Q: What does HSE06 hybrid DFT give for tetragonal YLaH4 (No. 123) (1:1 superlattice)?
A: The θ_D^el is 443.4 K.

In experiments on unstrained Cu2SiS3 (Cc), the band gap is 2.56 eV (powder).
Q: What does DFT (PBEsol) give for Cu2SiS3 (Cmc21) (-3% biaxial strain in the (001) plane, other dimensions held)?
A: The calculated lowest direct band-gap energy E_dir is 1.375 eV.

Q: What does rVV10 give for hexagonal MoTe2 (No. 187)?
A: The wavenumber of the lowest-lying optical phonon at the Brillouin zone centre (negative if imaginary) is 108.2 cm⁻¹.

Experimentally, RuV (Pm-3m) has a = 3 Å (diffraction).
Q: What does r2SCAN meta-GGA give for B2 RuV (No. 221)?
A: The cell length a is 2.986 Å, the ρ is 9.478 g/cc, the average distance from each atom to its closest neighbor is 2.586 Å and the mean separation ⟨d⟩ between vanadium and its 8 closest neighbors is 2.586 Å.

Task: estimate the r2SCAN+rVV10 result for tetragonal Zr3Ag (No. 139).
Answer: calculated band gap E_g 0.00 eV

Task: estimate the DFT (PBEsol) result for trigonal TlYGeCl6 (No. 149) (same cell size and shape as YTlGeBr6).
Answer: wavenumber of the lowest-lying optical phonon at the Brillouin zone centre (negative if imaginary) -32.68 cm⁻¹, relative permittivity ε_r (electronic contribution, averaged over directions) 3.333, directionally averaged long-wavelength refractive index 1.825 and Δn (n_e − n_o) -0.144

Q: What does DFT (PBEsol) give for rhombohedral GaZn2Au (No. 160)?
A: The Drude ħω_p (rms average over x, y and z) is 8.220 eV, the ω_p (basal plane) is 8.532 eV, the Drude plasma frequency for light polarized along c is 7.557 eV, the orientationally averaged ρλ figure of merit is 9.017 10⁻¹⁶ Ω m², the ρ_0λ within the basal plane is 8.472 10⁻¹⁶ Ω m² and the ρλ along the c-axis is 10.35 10⁻¹⁶ Ω m².

Q: What does rSCAN give for cubic CoIr3 (No. 221) (same cell size and shape as Ir3Rh)?
A: The average DOS within approximately ±0.2 eV of the Fermi level is 1.015 states/eV per atom, the electron spin polarization in an energy window around E_F is -8.17 % and the maximum atom-resolved spin moment is 2.050 μB.

Q: What does r2SCAN+rVV10 give for orthorhombic NiGe2 (No. 58)?
A: The E_f is -0.09 eV per atom.

Q: What does PET-OMat-S (machine-learned potential) give for orthorhombic Ba4AsBr2Cl3 (No. 44)?
A: The E_f is -2.22 eV per atom.

Q: What does DFT (PBEsol) give for TlIn4Br5 (Immm)?
A: The Γ-point frequency of the computational cell's topmost phonon branch is 102.8 cm⁻¹.

Q: What does r2SCAN-L give for orthorhombic CO2 (No. 72)?
A: The calculated lowest direct band-gap energy E_dir is 6.190 eV.

Task: estimate the optPBE-vdW result for triclinic MoLuO4Cl (No. 2) (-1% isotropic strain within the (001) plane).
Answer: strain energy per atom 1.932 meV per atom and mean in-plane normal stress in the tension-positive convention -1.564 GPa

Task: estimate the SCAN result for B2 ScMg (No. 221).
Answer: average DOS within approximately ±0.4 eV of the Fermi level 1.017 states/eV per atom

Q: What does DD-r2SCANH give for tetragonal MnK2Cl4Br2 (No. 139)?
A: The calculated band gap E_g is 2.08 eV.

Measurements on CdO (Fm-3m) find a volume of 12.95 Å³/atom (diffraction).
Task: estimate the HISS result for wurtzite CdO.
Answer: V/N 16.0 Å³ per atom